Calculated properties

triclinic Ag6 Al5 B1 O24 Si6 (P1) was studied in HSE06, where its formation energy per atom equals -2.36 eV per atom.

Within HSEsol, monoclinic Pb31 Pd1 Se32 (C2/m) is found to have a formation energy per atom of -0.57 eV per atom.

Within r²SCAN, orthorhombic Li2 Nd2 Si3 (Cmcm) is found to have a formation energy per atom of -0.67 eV per atom.

Within r²SCAN, Cu3N (Pm-3m) is found to have a formation energy per atom of 0.24 eV per atom. As measured, Cu3N (Pm-3m) has a formation enthalpy of 74.4 kJ/mol (D0_9, 298.15 K).

titanite-type CaSi2O5 was studied in r²SCAN+rVV10, where its formation energy per atom equals -3.19 eV per atom. When CaSi2O5 (P-1) is measured, the formation enthalpy is -2483 kJ/mol (by high-temperature oxide melt calorimetry).

Within r²SCAN, MnN (P4/mmm) is found to have a formation energy per atom of -0.56 eV per atom.

hexagonal Fe1 P1 Ru1 (P-62m) was studied in r²SCAN, where its formation energy per atom equals -0.40 eV per atom.

Within r²SCAN, La3BeN3 (P4/mmm) is found to have a formation energy per atom of -1.33 eV per atom.

cubic K3 Li1 Si4 (P2_13) was studied in HSE06, where its formation energy per atom equals -0.08 eV per atom.

trigonal N9 Sc2 Ta1 Ti6 (P-31m) was studied in r²SCAN, where its formation energy per atom equals -1.91 eV per atom.

Within r²SCAN, Mg2Sn7Te10 (P-3m1) is found to have a formation energy per atom of -0.37 eV per atom.

Within HSEsol, tetragonal As4 Cd1 Si2 Zn1 (I-42m) is found to have a formation energy per atom of -0.16 eV per atom.

Within r²SCAN+rVV10, hexagonal C1 Ge3 Nb3 V2 (P6_3/mcm) is found to have a formation energy per atom of -0.62 eV per atom.

Within r²SCAN, Rh2CuAuZn2Ge (Imm2) is found to have a formation energy per atom of -0.33 eV per atom.

Within HSE06, rhombohedral Co3 Mg16 O19 (R-3) is found to have a formation energy per atom of -2.59 eV per atom.

Ba16Hf8S35 (C2) was studied in r²SCAN+rVV10, where its formation energy per atom equals -2.13 eV per atom.

monoclinic Mo1 S35 Ta1 W17 (Cm) was studied in optB86b-vdW, where its formation energy per atom equals -0.82 eV per atom.

orthorhombic C1 Mo1 V1 (Pca2_1) was studied in r²SCAN, where its formation energy per atom equals -0.39 eV per atom.

Within r²SCAN, trigonal C7 Cd3 V14 (P-3m1) is found to have a formation energy per atom of -0.46 eV per atom.

cubic Cu3 La1 Ni4 O12 (Im-3) was studied in r²SCAN, where its formation energy per atom equals -1.29 eV per atom.

trigonal Ge2 Hf1 O6 (P-31m) was studied in r²SCAN, where its formation energy per atom equals -2.47 eV per atom.

Within r²SCAN+U, ZnFe5O9 (P-1) is found to have a formation energy per atom of -1.60 eV per atom.

Within r²SCAN, tetragonal Hf1 N2 Y1 (P4/mmm) is found to have a formation energy per atom of -1.91 eV per atom.

MgInO(PO4) (P-1) was studied in r²SCAN+rVV10, where its formation energy per atom equals -2.53 eV per atom.

Within r²SCAN, orthorhombic Sr1 Zn12 (Ima2) is found to have a formation energy per atom of -0.15 eV per atom.

orthorhombic Ba1 S3 Th1 (Pnma) was studied in r²SCAN, where its formation energy per atom equals -2.39 eV per atom.

monoclinic Au9 N16 Ti24 (Cm) was studied in r²SCAN, where its formation energy per atom equals -1.44 eV per atom.

Hf2Se (P63/mmc) was studied in r²SCAN, where its formation energy per atom equals -0.93 eV per atom.

Cu2In2Se3S (C2) was studied in r²SCAN, where its formation energy per atom equals -0.58 eV per atom.

triclinic Cu2 Mo2 O7 (P-1) was studied in r²SCAN+U, where its formation energy per atom equals -1.54 eV per atom.

Within r²SCAN, SrO3 (Aea2) is found to have a formation energy per atom of -1.51 eV per atom.

Within r²SCAN, orthorhombic Be1 Te2 Zn1 (Pmn2_1) is found to have a formation energy per atom of -0.49 eV per atom.